Calculated properties

DFT-HSE06 predicts that NbNi$_{4}$Co in F-43m (remark: doubtful) has a volume of 11.9 Å³/atom.
SevenNet-l3i5 (machine-learned potential) gives cubic perovskite PbHfO$_{3}$ an energy relative to the P4mm structure of 22.15 meV/atom.
DFT-r2SCAN gives Rb$_{3}$N in Pm-3m a density of states within about 0.2 eV of the Fermi level of 1.492 states/eV per atom and a mean Fermi velocity of 1.669 10⁵ m/s.
DFT (LDA) gives GaCdBi2 in Fm-3m a formation energy of 0.16 eV/atom.
DFT (LDA) gives TiNi$_{2}$Al in P4/mmm a lowest optical phonon at the zone centre (negative if imaginary) of 150.3 cm⁻¹.
DFT-PBEsol gives MnAl2Sn in P63/mmc a volume of 16.1 Å³/atom.
rVV10 gives GeF$_{4}$ in C2/c (+1% biaxial strain in the (010) plane) a volume of 14.5 Å³/atom. Measurements on unstrained GeF4 (I-43m) find a volume of 16.50 Å³/atom (diffraction).
r²SCANh predicts that GeS$_{2}$ in P2$_{1}$/c (on the lattice of SiS2) has a calculated smallest direct gap of 3.587 eV.